{"compound": "A15 Mo₃Al (100)", "method": "DFT-PBE", "vacuum work function [eV]": 4.3}
{"compound": "Ca₅Au₄", "space_group": "P2₁/c, no. 14", "method": "DFT-PBE", "crystallographic density D_x [g/cm3]": 6.80, "decomposition energy (negative if stable) [meV per atom]": -5, "cohesive energy per atom [eV atom⁻¹]": 3.18, "total DOS at the Fermi energy [per eV per atom]": 0.53}
{"compound": "ZrCuSi₂ (111)", "space_group": "P4/nmm, no. 129", "method": "DFT-r2SCAN", "r2SCAN molecular adsorption energy of NH₃ [eV]": -1.23}
{"compound": "PrNiGe (001)", "space_group": "P4/nmm, no. 129", "method": "RPBE", "E_ad of H using RPBE [eV]": 0.02, "E_ad of O using RPBE [eV]": -0.68, "RPBE adsorption energy difference E_ads(H) − E_ads(O) [eV]": 0.69}
{"compound": "Tl₃ErBr₆", "space_group": "C2, no. 5", "method": "r2SCAN+rVV10", "atomic volume [Å³ per atom]": 38}
{"compound": "CrB-type nickel monoboride (111)", "system": "NSP calculation", "method": "DFT-PBE", "γ_surf [J/m^2]": 1.6}
{"compound": "BaPb3", "space_group": "Pm-3m", "method": "r2SCAN+rVV10", "E_form [eV atom⁻¹]": -0.5, "expt.": "BaPb3 (R-3m): formation enthalpy = -42 kcal/mol (298 K)"}
{"compound": "ordered Mg₀.₅Zn₀.₅Te", "space_group": "I4̄2d, no. 122", "method": "DFT-HSE06", "calculated smallest direct gap [eV]": 2.77}
{"compound": "AcGaGe", "space_group": "P3̄m1, no. 164", "method": "DFT-r2SCAN", "crystallographic density D_x [g/cm3]": 7.90, "cohesive energy per atom [eV atom⁻¹]": 4.20, "total DOS at the Fermi energy [per eV per atom]": 0.219}
{"compound": "ZnTaAsO₆", "space_group": "P312, no. 149", "method": "DFT-r2SCAN", "magnetization M [μB/atom]": 0.0}
{"compound": "AgRe₃Se₅", "space_group": "P1̄, no. 2", "method": "r2SCAN+rVV10", "atomic volume [Å³ per atom]": 23}
{"compound": "ScInF₆ (001)", "space_group": "P2/c, no. 13", "system": "against: InP", "method": "HSE06, with the vacuum from r2SCAN+rVV10", "HSE06 ionization potential [eV]": 10.75, "depth of the HSE06 conduction band minimum below the vacuum level [eV]": 2.84}
{"compound": "SrAlF5", "space_group": "C2/c", "method": "DFT-r2SCAN", "atomic volume [Å³ per atom]": 15, "expt.": "SrAlF5 (P21/c): volume = 12.76 Å³/atom (295 K, diffraction)"}
{"compound": "GaP with 8×10¹⁶ cm⁻³ Zn at +0.6% strain", "method": "VASP (PBEsol)", "remark": "the next with an even envelope", "energy difference between the ground state and the next level [meV]": 31.7}
{"compound": "TiN: the TiN(001) surface with 1 O and 2 H added, and 1 Ti removed, structure 6e8d9a", "method": "Our DFT code (PBEsol)", "net change in energy since the start [eV]": -1.43}
{"compound": "Sr₂HfO₄", "space_group": "Pbca, no. 61", "method": "DFT-r2SCAN", "magnetization M [μB/atom]": 0.0}